Simulation summary

[LDA] WMo3 (space group P2/m): volume per atom = 15 Å³/atom
[r²SCAN] PbAl₂HfO₆ (space group P4/mmm, No. 123): volume per atom = 10 Å³/atom
[PET-OMat-S (machine-learned potential)] In₂AlN₂Sb (space group Imm2, No. 44): volume per atom = 20 Å³/atom
[PBE+D3(BJ)] ZnCl₂ (space group R3̄m, No. 166): volume per atom = 21 Å³/atom; vs expt.: ZnCl2 (P21/c): volume 25.10 Å³/atom (diffraction)
[PBE] γ-TiCu (space group P4/nmm, No. 129), at 3 gigapascals: volume per atom = 14 Å³/atom; vs expt.: TiCu (P4/nmm) at ambient pressure: volume 14.22 Å³/atom (diffraction)
[PBEsol] Ni₃Fe (space group R3̄m, No. 166): volume per atom = 11 Å³/atom; vs expt.: Ni3Fe (Pm-3m): volume 11.14 Å³/atom (diffraction)
[PBEsol] B2 CoGa (space group Pm-3m): volume per atom = 11 Å³/atom; vs expt.: volume 11.98 Å³/atom (diffraction)
[PBEsol] ScTaNb₂Mn₂ (space group Imm2, No. 44), (001) plane strained biaxially by -3%: volume per atom = 16 Å³/atom
[PBE+U] EuPt₄In₄ (space group P6₃/mmc, No. 194): volume per atom = 21 Å³/atom
[EAM (force field)] Ta₂TiCo₉ (space group P3̄m1, No. 164): volume per atom = 12 Å³/atom
[PBE] Ru4GeSi3 (space group R3): volume per atom = 14 Å³/atom
[MACE-MPA-0 (machine-learned potential)] ordered Ge₀.₅Si₀.₅O₂ (space group I4̄, No. 82): volume per atom = 16 Å³/atom
[PBEsol] Ba₂LaNbO₆ (space group C2/m, No. 12), (100) plane strained biaxially by -1%: volume per atom = 16 Å³/atom; vs expt.: unstrained Ba2LaNbO6 (C2/m): volume 16.10 Å³/atom (diffraction)
[PBEsol] CoCu3 (space group Cmmm): volume per atom = 11 Å³/atom
[PBE] W3MoO12 (space group Amm2), +2.4% uniaxial strain along [010]: volume per atom = 14 Å³/atom
[PBE] Fe₁₃Ni₃ (space group P4/mmm, No. 123): volume per atom = 12 Å³/atom